Sr2BN2F (Pnma): calculated and measured properties

Volume
- calculated, r2SCAN: 16.38 Å³/atom
- calculated, HSE06: 16.42 Å³/atom
- calculated, r²SCAN+rVV10: 16.17 Å³/atom
- lab: 16.40 Å³/atom (diffraction)